Computed values

TaTiNb<sub>4</sub>Ge<sub>4</sub> in #83, (110) in-plane biaxial strain of +0.75% by PBEsol+DMFT -> highest long-lived on-site d-electron moment in the paramagnetic (PM) phase 0.164 μ_B, largest instantaneous d-shell moment m<sub>inst</sub> 1.723 μ_B, quasiparticle mass renormalization 1.106
ZrMnRhGe in #216 by BEEF-vdW -> heat of formation -0.46 eV per atom
Zr<sub>2</sub>Co<sub>2</sub>GeSb in #122 by r2SCAN -> density ρ 7.718 g/cm³, mean nearest-neighbour distance 2.550 Å, unit cell dimension a 5.979 Å, length of lattice vector c 11.91 Å, average Co-site bond length (8 nearest neighbors) 2.586 Å
AgSe in #87 by r2SCAN -> theoretical electronic band gap 0.00 eV
AlGaN<sub>2</sub> in #156 by r2SCAN -> Debye temperature derived from elastic moduli 757.3 K
USn in #166 by r2SCAN -> net spin moment 1.15 Bohr magnetons per atom
La<sub>2</sub>Ir<sub>3</sub>RhGe<sub>4</sub> in #115 by r2SCAN -> unit cell dimension a 4.297 Å, length of lattice vector c 10.13 Å, density ρ 11.07 g/cm³, mean nearest-neighbour distance 2.645 Å, minimum first-shell coordination distance d<sub>min</sub> of Ir 2.474 Å, largest Ir–ligand distance in the first coordination shell 2.511 Å
wurtzite CdSe in #186, under uniaxial strain of +1.2% in the [1-100] direction by HSE06 -> volume per atom 29.1 A^3/atom [experimental value: unstrained CdSe (P63mc): volume = 28.05 Å³/atom (diffraction)]
IrNiCu<sub>3</sub>Al<sub>5</sub> in #8 by r2SCAN -> unit cell dimension a 12.08 Å, unit-cell parameter b 4.038 Å, length of lattice vector c 6.693 Å, density ρ 6.965 g/cm³, mean nearest-neighbour distance 2.455 Å, ∠(a, c) of the conventional cell 122.7 °
montroydite (HgO) in Pnma by rev-vdW-DF2 -> theoretical electronic band gap 1.03 eV [experimental value: band gap = 2.2 eV (at an unstated temperature)]
BeMg<sub>2</sub>SSe<sub>2</sub> in #44 by r2SCAN -> Debye temperature derived from elastic moduli 337.0 K
TiVPtS6 in Cm, -2% biaxial strain in the (010) plane by r2SCAN+D3(BJ) -> maximum site-projected spin moment 1.181 μ_B, strain energy per atom 5.378 meV/atom, avg. in-plane stress (+ = tension) -2.266 GPa
FePt<sub>3</sub>Zn<sub>2</sub> in #123 by PBEsol -> density of electronic states g(E) within roughly 0.2 eV on either side of the Fermi level 0.650 states/eV per atom, spin polarization around the Fermi energy -52.59 %, maximum site-projected spin moment 3.144 μ_B
HfTaSe<sub>4</sub> in #164 by r2SCAN+rVV10 -> heat of formation -1.19 eV per atom
Mg6Zn3HgS2Te8 in Cm, -1% biaxial strain in the (100) plane by PET-MAD-S 1.6+D3(BJ) (machine-learned potential) -> strain energy per atom 1.459 meV/atom, avg. in-plane stress (+ = tension) -0.800 GPa
CuAlSiTe<sub>4</sub> in #82, (001) in-plane biaxial strain of -1% by PBEsol -> strain energy per atom 0.711 meV/atom, avg. in-plane stress (+ = tension) -0.413 GPa
LuSI in #166 by rev-vdW-DF2 -> volume per atom 29.7 A^3/atom
MgCdC<sub>2</sub>N<sub>4</sub> in #166 by r2SCAN -> theoretical lowest direct bandgap 3.634 eV
Sn<sub>2</sub>H<sub>2</sub>Cl<sub>4</sub> in #14 by r2SCAN+rVV10 -> volume per atom 24.6 A^3/atom
Fe<sub>10</sub>SnPb in #12 by r2SCAN -> density of electronic states g(E) within roughly 0.4 eV on either side of the Fermi level 0.615 states/eV per atom, spin polarization around the Fermi energy -47.77 %, maximum site-projected spin moment 2.885 μ_B
Al in #229, P = 5 GPa by PBEsol -> volume per atom 15.6 A^3/atom [experimental value: Al (Fm-3m) at ambient pressure: volume = 16.41 Å³/atom (diffraction)]
ZnSiS in P3m1 by LDA -> density of electronic states g(E) within roughly 0.2 eV on either side of the Fermi level 0.302 states/eV per atom, average electron speed at the Fermi level 8.725 10⁵ m/s
Ag in Fm-3m by r2SCAN -> density of electronic states g(E) within roughly 0.2 eV on either side of the Fermi level 0.258 states/eV per atom, average electron speed at the Fermi level 14.71 10⁵ m/s, polycrystalline shear modulus in the Voigt-Reuss-Hill approximation 30.09 GPa, Hill Young's modulus E<sub>H</sub> 82.38 GPa, stiffness matrix element C11 126.0 GPa, stiffness matrix element C12 94.13 GPa [experimental value: shear modulus = 28 GPa (single crystal), Young's modulus = 75 GPa (fcc), C11 = 124 GPa (A1, single crystal, 298 K, adiabatic), C12 = 93.4 GPa (A1, single crystal, 298 K, adiabatic)]
Rh2MnSe6 in C2/m by r2SCAN -> density of electronic states g(E) within roughly 0.2 eV on either side of the Fermi level 0.300 states/eV per atom, spin polarization around the Fermi energy -6.37 %, maximum site-projected spin moment 2.958 μ_B